First-principles data

ZnN6 (space group P1, No. 1), In_Zn defect, 1 out of 4 by BLYP+D3 (remark: doubtful) → calculated largest Eg near the Fermi energy 1.532 eV
orthorhombic ZnSiN2, Ni_Zn defect, 1 out of 8 by HSE06 → calculated largest Eg near the Fermi energy 3.661 eV, calculated energy gap between occupied and unoccupied states 3.661 eV, net μ_spin per cell 2 μB, maximum site-projected spin moment 1.660 μB
CdZnS2 (space group P-4m2), neutral O interstitial, 32-atom cell by HSE06 → calculated largest Eg near the Fermi energy 2.377 eV, calculated energy gap between occupied and unoccupied states 2.377 eV
cubic Hf3N4 (space group I-43d, No. 220) by PBE0 → calculated largest Eg near the Fermi energy 2.658 eV, calculated energy gap between occupied and unoccupied states 2.658 eV; vs experimental value: band gap = 1.8 eV (cubic (c-Hf3N4))
RbFeS2O8 (space group P-3), neutral Fe-on-S antisite, 36-atom cell by PBEsol (remark: not the ground state; doubtful) → calculated largest Eg near the Fermi energy 0.481 eV
PtS (space group P4_2/m, No. 84) by DD-r2SCANH → calculated largest Eg near the Fermi energy 0.807 eV, calculated energy gap between occupied and unoccupied states 0.807 eV; vs experimental value: PtS (P42/mmc): band gap = 1.4 eV (powder, diffuse reflectance)
CdZn4Se2Te3 (space group Cm, No. 8) by mBJ → calculated largest Eg near the Fermi energy 2.054 eV, calculated energy gap between occupied and unoccupied states 2.054 eV
melilite-type Sr2ZnSi2O7, Pb_Si defect, 1 out of 8 by HSE06 → calculated largest Eg near the Fermi energy 4.073 eV, calculated energy gap between occupied and unoccupied states 4.073 eV
KAuO2 (space group Cmcm, No. 63) by PBE0 → calculated largest Eg near the Fermi energy 3.999 eV, calculated energy gap between occupied and unoccupied states 3.999 eV
Li2TlAlSe4 (space group I-4, No. 82), neutral V_Se defect, supercell size: 32 atoms by HISS → calculated largest Eg near the Fermi energy 2.191 eV, calculated energy gap between occupied and unoccupied states 2.191 eV
KSnF3 (space group P21/m) by optB86b-vdW → calculated largest Eg near the Fermi energy 3.581 eV, calculated energy gap between occupied and unoccupied states 3.581 eV
ScAl2N3 (space group P3m1, No. 156) by HSE06 → calculated largest Eg near the Fermi energy 4.270 eV, calculated energy gap between occupied and unoccupied states 4.270 eV
YScNb2O8 (space group C2, No. 5), Se_O defect (site 4 of 4), 1 out of 16 by SOGGA11 → calculated largest Eg near the Fermi energy 2.386 eV, calculated energy gap between occupied and unoccupied states 2.386 eV
CsSnF2Br (space group Cm, No. 8) by B3PW91 → calculated largest Eg near the Fermi energy 4.230 eV, calculated energy gap between occupied and unoccupied states 4.230 eV
CsFeS2O8 (space group P-3, No. 147), N_O defect (2-fold site), N doping level: 12.5% by N12-SX (remark: not the ground state) → calculated largest Eg near the Fermi energy 2.844 eV, calculated energy gap between occupied and unoccupied states 2.677 eV, net μ_spin per cell 4 μB, maximum site-projected spin moment 2.754 μB
zincblende AlSb by r2SCAN-L → calculated largest Eg near the Fermi energy 1.468 eV, calculated energy gap between occupied and unoccupied states 1.468 eV; vs experimental value: band gap = 1.6 eV (sphalerite, 298 K)
InAl5N3As3 (space group Cm), P substituting for As (site 2 of 3), 1 in 9 by HSE06 → calculated largest Eg near the Fermi energy 0.506 eV, calculated energy gap between occupied and unoccupied states 0.506 eV
double perovskite MgLa2GeO6, Si_Ge defect, 1 out of 4 by optB86b-vdW → calculated largest Eg near the Fermi energy 4.263 eV, calculated energy gap between occupied and unoccupied states 4.263 eV
NaAuO2 (space group Cmcm, No. 63), neutral O_i defect, supercell size: 48 atoms by vdW-DF2 → calculated largest Eg near the Fermi energy 1.124 eV, calculated energy gap between occupied and unoccupied states 1.124 eV
spinel ZnGa2O4 (space group Fd-3m, No. 227), Ti_Zn defect, Ti doping level: 25% by revM06 (remark: doubtful: the moment doesn't fit the electron count, so bands are partly filled on this k-mesh) → calculated largest Eg near the Fermi energy 3.926 eV, calculated energy gap between occupied and unoccupied states 0.000 eV, net μ_spin per cell 1.75 μB, maximum site-projected spin moment 1.511 μB
La2LuScO6 (space group P-6m2, No. 187) by DD-PBE0 → calculated largest Eg near the Fermi energy 5.616 eV, calculated energy gap between occupied and unoccupied states 5.616 eV
FrLiZnPo2 (space group I-4m2, No. 119) by CAM-B3LYP → calculated largest Eg near the Fermi energy 3.449 eV, calculated energy gap between occupied and unoccupied states 3.449 eV
HgCoC4N4S4 (space group C2, No. 5), neutral H_i defect, supercell size: 28 atoms by r2SCAN → calculated largest Eg near the Fermi energy 1.187 eV, calculated energy gap between occupied and unoccupied states 1.187 eV
GeS2O8 (space group C2/m), F substituting for O (site 2 of 3), 1 in 24 by r2SCANh → calculated largest Eg near the Fermi energy 2.149 eV, calculated energy gap between occupied and unoccupied states 1.797 eV, net μ_spin per cell 1 μB, maximum site-projected spin moment 0.280 μB
Bi4Si3O12 (space group I-43d), Ti substituting for Bi, 1 in 8 by AM05 (remark: doubtful) → calculated largest Eg near the Fermi energy 2.759 eV; vs experimental value: undoped Bi4Si3O12 (I-43d): optical gap = 4.35 eV (single crystal, transmission cut-off wavelength)
zircon-type LuVO4 (space group I41/amd), Li substituting for V, 1 in 6 by r2SCAN (remark: doubtful) → calculated largest Eg near the Fermi energy 1.177 eV; vs experimental value: undoped LuVO4 (I41/amd): band gap = 3.8 eV (single crystal)
Al6P5As (space group C222, No. 21), Te_As defect, 1 out of 6 by LDA → calculated largest Eg near the Fermi energy 1.320 eV, calculated energy gap between occupied and unoccupied states 0.000 eV
rhombohedral Al4C3 (space group R-3m), Mn substituting for Al (site 2 of 2), 1 in 16 by PBEsol → calculated largest Eg near the Fermi energy 0.270 eV, calculated energy gap between occupied and unoccupied states 0.000 eV; vs experimental value: undoped Al4C3 (R-3m): band gap = 2.0 eV (approximate value)
BeZnSe2 (space group Cm) by HSE12 → calculated largest Eg near the Fermi energy 3.825 eV, calculated energy gap between occupied and unoccupied states 3.825 eV
SrB2MnO6 (space group R-3, No. 148), neutral V_O defect, supercell size: 40 atoms by evGW0@r2SCAN → calculated largest Eg near the Fermi energy 3.887 eV, calculated energy gap between occupied and unoccupied states 3.887 eV
Rb2Ag2HfS4 (space group C222, No. 21), Sr_Rb defect, 1 out of 8 by HISS (remark: doubtful: this method may have relaxed the cell to another structure than the given one) → calculated largest Eg near the Fermi energy 2.893 eV
chalcopyrite CdGeAs2 (space group I-42d, No. 122) by HSE06 → calculated largest Eg near the Fermi energy 0.445 eV, calculated energy gap between occupied and unoccupied states 0.445 eV; vs experimental value: band gap = 0.53 eV (0 K)